{"compound": "Al", "system": "under an applied pressure of 12 GPa", "measured": "Al (fcc, Fm-3m) at ambient pressure: a = 4.049 Å (powder XRD), density 2.7 g/cm³", "method": "r²SCAN", "length of lattice vector a [angstrom]": 3.855, "density ρ [g/cm³]": 3.129, "nearest-neighbor distance averaged over all atoms [angstrom]": 2.726, "smallest first-neighbour distance of aluminum [angstrom]": 2.726, "d_max from Al to its first coordination shell [angstrom]": 2.726, "relative volume change [%]": -9.759}